Calculated properties

Calculations on K<sub>2</sub>LiSb (space group Cmcm, no. 63) with PET-OMAD-S (machine-learned potential) yield a compression modulus of 15 GPa.

Calculations on HfSiO<sub>4</sub> (space group P-3m1, no. 164) (cell parameters taken from GeSiO<sub>4</sub>) with GGA-PBE (remark: doubtful) yield an average distance from the Hf site to its 4 nearest neighbors of 1.806 angstrom.

Calculations on Ru2CoNi (space group P3m1) with GGA-PBE yield a density of states within about 0.2 eV of the Fermi energy of 1.226 states/eV per atom, a spin polarization P close to the Fermi level of -23.06 %, a largest local magnetic moment (spin contribution) of 1.545 μB, a Drude ħω_p (rms average over x, y and z) of 5.717 eV, a Drude ħω_p (ab-plane component) of 5.767 eV and a bare c-axis plasma frequency ω<sub>p</sub>,c of 5.615 eV.

Calculations on Sc<sub>4</sub>GaN<sub>5</sub> (space group R3m, no. 160) with GGA-PBEsol yield a mean atomic volume of 13.7 A^3/atom.

Calculations on wurtzite CdSe with GGA-PBE yield a lowest Γ-point phonon frequency excluding acoustic modes (imaginary reported as negative) of 30.68 cm-1.

Calculations on RuO4 (space group C2/c) (+0.75% biaxial strain in the (100) plane) with LDA yield a mean atomic volume of 13.1 A^3/atom.

Calculations on InGaPSb (space group P3m1) (-1.2% biaxial strain in the (0001) plane) with PET-OMat-S (machine-learned potential) yield a lowest Γ-point phonon frequency excluding acoustic modes (imaginary reported as negative) of 43.00 cm-1.

Calculations on a nanosheet of ScSbSe<sub>2</sub>Te with HSE06+D3(BJ) yield a calculated bandgap energy of 1.04 eV.

With GGA-PBE, we obtain for AuIn (space group Pm-3m, no. 221) (remark: doubtful) a mean carrier speed at the Fermi energy of 10.05 10⁵ m/s.

Calculations on HfZrNb<sub>2</sub>O<sub>8</sub> (space group P2/m, no. 10) (ε_[010] = -1.5%, uniaxial) with GGA-PBE yield a largest Nb–ligand distance in the first coordination shell of 2.186 angstrom and an average lateral strain of 0.625 %.

Calculations on GaAlPSb (space group R3m, no. 160) (biaxial ε<sub>∥</sub> = +2%, (0001) plane) with B3LYP yield a calculated smallest direct gap of 1.253 eV.

Calculations on Fe<sub>2</sub>Au<sub>3</sub> (space group I4/mmm, no. 139) with MACE-MPA-0 (machine-learned potential) yield an E<sub>form</sub> of 0.14 eV/atom.

With GGA-PBE, we obtain for In<sub>3</sub>Sn (space group Cmmm, no. 65) (biaxial ε<sub>∥</sub> = +0.75%, (010) plane) a largest In–ligand distance in the first coordination shell of 3.634 angstrom and a lattice strain Δd/d<sub>0</sub> of the (010) planes of -0.675 %.

Calculations on CsCl-type KI (biaxial ε<sub>∥</sub> = +2.4%, (110) plane) with rSCAN yield an electron band mass of 0.30 mₑ. Experiment gives unstrained KI (Fm-3m) an electron mass of 0.536 m_e (polaron mass, cyclotron resonance).

With GGA-PBEsol, we obtain for Hf<sub>2</sub>ZrTiO<sub>8</sub> (space group I-42m, no. 121) (ε_[110] = +2%, uniaxial) a hole effective mass (harmonic mean over directions) of 1.589 mₑ, a strain energy E<sub>s</sub> of -0.344 meV/atom and a stress along the uniaxial loading direction (positive for tension) of 0.067 GPa.

Calculations on In<sub>3</sub>SbS<sub>3</sub> (space group R3c, no. 161) with GGA-PBE yield a calculated bandgap energy of 0.99 eV.

Calculations on 3C-SiC (ε_[001] = -2.4%, uniaxial) with LDA yield a hole effective mass (harmonic mean over directions) of 0.522 mₑ. When unstrained SiC (3C, F-43m) is measured, the hole mass is 0.45 m_e.

With GGA-PBE, we obtain for L12 Pd<sub>3</sub>Fe (space group Pm-3m, no. 221) a density of states within about 0.2 eV of the Fermi energy of 0.857 states/eV per atom, a mean carrier speed at the Fermi energy of 2.813 10⁵ m/s, a spin polarization P close to the Fermi level of -50.62 %, a G<sub>H</sub> of 68.16 GPa, an aggregate Young's modulus Y (VRH) of 180.4 GPa and a second-order elastic constant C<sub>11</sub> of 226.7 GPa. When it is measured, the C11 is 206 GPa (L12 ordered (Cu3Au type), 80 K).

With MACE-MPA-0 (machine-learned potential), we obtain for CoPd (space group Pm-3m) (on the lattice of CoFe) a second-order elastic constant C<sub>11</sub> of 281.4 GPa, a second-order elastic constant C<sub>12</sub> of 341.4 GPa and a second-order elastic constant C<sub>44</sub> of 204.5 GPa.

Calculations on FePtNi<sub>6</sub> (space group P4/mmm, no. 123) (ε_[001] = +1.5%, uniaxial) with GGA-PBE yield a density of states within about 0.2 eV of the Fermi energy of 1.268 states/eV per atom, a spin polarization P close to the Fermi level of -68.15 %, a largest local magnetic moment (spin contribution) of 2.880 μB, a strain energy E<sub>s</sub> of 1.257 meV/atom and a stress along the uniaxial loading direction (positive for tension) of 2.420 GPa.

With GGA-PBE, we obtain for antifluorite Cu<sub>2</sub>Te (at a pressure of 3 GPa) (remark: without LO-TO splitting) a highest phonon wavenumber at q = 0 (without LO–TO splitting) of 123 cm-1.

With GGA-PBEsol, we obtain for Pt<sub>4</sub>Pd<sub>3</sub>NiSi<sub>8</sub> (space group Pm, no. 6) (biaxial ε<sub>∥</sub> = +1%, (001) plane) a density of states within about 0.4 eV of the Fermi energy of 0.269 states/eV per atom and a direction-averaged in-plane stress σ<sub>ip</sub> (positive for tension) of 2.887 GPa.

Calculations on KCoF<sub>3</sub> (space group P4/mmm, no. 123) (at a pressure of 6 GPa) with SCAN yield a largest local magnetic moment (spin contribution) of 2.667 μB. In experiments on KCoF3 (P4/mmm) at ambient pressure, the ordered moment is 3.33 μB (powder, for Co, neutron diffraction).

With LDA, we obtain for MoPtNiAl<sub>3</sub> (space group Amm2, no. 38) a density of states within about 0.2 eV of the Fermi energy of 0.665 states/eV per atom.

Calculations on Sb<sub>2</sub>O<sub>3</sub> (space group Fd-3m, no. 227) with GLLB-SC yield a calculated smallest direct gap of 5.227 eV. Experiment gives Sb2O3 (orthorhombic, Pccn) an optical gap of 3.3 eV.

With LDA, we obtain for a sheet of Mo2SeS3 (+0.8% biaxial strain in its plane) (remark: without LO-TO splitting) a highest phonon wavenumber at q = 0 (without LO–TO splitting) of 458 cm-1.

Calculations on Ta<sub>3</sub>Cr<sub>3</sub>N<sub>4</sub> (space group P4mm, no. 99) (cell parameters taken from Ta<sub>3</sub>W<sub>3</sub>N<sub>4</sub>) with GGA-PBEsol (remark: doubtful) yield an average nearest-neighbor distance ⟨d<sub>NN</sub>⟩ of 2.112 angstrom and an average distance from the Cr site to the atoms in its nearest-neighbour shell of 2.141 angstrom.

Calculations on Hf2SeSH4 (space group P4/mmm) with GGA-PBE yield a volumetric mass density of 5.042 g/cm3, an average nearest-neighbor distance ⟨d<sub>NN</sub>⟩ of 2.105 angstrom, a unit-cell parameter a of 3.975 angstrom, a c-axis lattice parameter of 19.68 angstrom and an average distance from the H site to its 2 nearest neighbors of 1.987 angstrom.

Calculations on Cs<sub>2</sub>AuInCl<sub>6</sub> (space group Pmn2<sub>1</sub>, no. 31) (at a pressure of 4 GPa) with HSE06@PBE yield a calculated smallest direct gap of 2.183 eV.

With PET-OMat-S (machine-learned potential), we obtain for CuAu-I-type Ga<sub>2</sub>SbAs (biaxial ε<sub>∥</sub> = +0.5%, (001) plane) a mean atomic volume of 27.0 A^3/atom.

With MACE-MPA-0 (machine-learned potential), we obtain for Mg<sub>3</sub>ZnO<sub>4</sub> (space group Cmmm, no. 65) ((001) in-plane biaxial strain of -3%, no out-of-plane cell relaxation) a lowest Γ-point phonon frequency excluding acoustic modes (imaginary reported as negative) of 158.7 cm-1.

Calculations on LuLiH<sub>2</sub>F<sub>2</sub> (space group R3m, no. 160) with mBJ (remark: doubtful) yield an electron band mass of 9.11 mₑ.